DFT results

According to DFT (r2SCAN), Sc$_{4}$N$_{3}$S (No. 194) has a mean atomic volume of 12.8 Å³/atom. According to r2SCAN+rVV10, sulvanite Cu$_{3}$NbTe$_{4}$ has a mean atomic volume of 25.7 Å³/atom. According to DFT (LDA), HfNiBi$_{2}$ (No. 156) has a mean atomic volume of 24.0 Å³/atom. According to LAK, ScMg$_{2}$CSb (No. 123) has a mean atomic volume of 17.9 Å³/atom. At the DFT (r2SCAN) level, K$_{2}$NbSbO$_{6}$ (No. 225) shows a mean atomic volume of 12.6 Å³/atom. At the r2SCAN+rVV10 level, SbS$_{2}$ (No. 12) shows a mean atomic volume of 25.1 Å³/atom. At the DFT (r2SCAN) level, YGaSeO$_{6}$ (No. 149) shows a mean atomic volume of 11.4 Å³/atom. According to DFT (PBE), Sn$_{3}$WO$_{6}$ (No. 146) has a mean atomic volume of 18.3 Å³/atom. According to r2SCAN+rVV10, AgNO$_{3}$ (No. 160) has a mean atomic volume of 11.8 Å³/atom. Experiment gives AgNO3 (Pbca) a volume of 12.97 Å³/atom (diffraction). According to DFT (r2SCAN), MoTcRh$_{2}$ (No. 25) has a mean atomic volume of 14.1 Å³/atom. According to DFT (r2SCAN), Ca2InS2Cl3 (C2/m) has a mean atomic volume of 28.9 Å³/atom. At the DFT (PBEsol) level, Cs$_{3}$SrCl$_{5}$ (No. 8) shows a mean atomic volume of 35.5 Å³/atom. According to r2SCAN+rVV10, Zn2GeSiSb4 (I-4) has a mean atomic volume of 27.6 Å³/atom. According to DFT (r2SCAN), PbLaAlS$_{4}$ (No. 4) has a mean atomic volume of 24.6 Å³/atom. According to DFT (r2SCAN), Li$_{2}$Pt (No. 191) has a mean atomic volume of 13.3 Å³/atom. When it is measured, the volume is 13.46 Å³/atom (diffraction). According to r2SCAN+rVV10, ZnHfS$_{3}$ (No. 36) has a mean atomic volume of 21.4 Å³/atom.